Simulation summary

MS0 run on Sr3SiO (space group Pnma) finished: calculated VBM–CBM gap = 0.76 eV [expt.: band gap = 0.84 eV (powder, diffuse reflectance)]